DFT results

AlPO4 (Pna21); r²SCAN+rVV10; average volume per atom: 16.4 Å³ per atom; vs experiment: AlPO4 (P3121): volume = 12.86 Å³/atom (diffraction)
rhombohedral Mg3IrO6 (10-17) surface (R3, No. 146); r2SCAN (remark: may be polar); γ_surf: 1.32 J/m2
orthorhombic TlPb2BiO4 (Cmm2, No. 35); r²SCAN+rVV10; ρ: 9.31 g/cc; formation energy with respect to competing phases: 12 meV per atom; atomisation energy per atom: 3.99 eV atom⁻¹
monoclinic TlFeTe2 (P2_1/c, No. 14); r²SCAN+rVV10; heat of formation: -0.17 eV atom⁻¹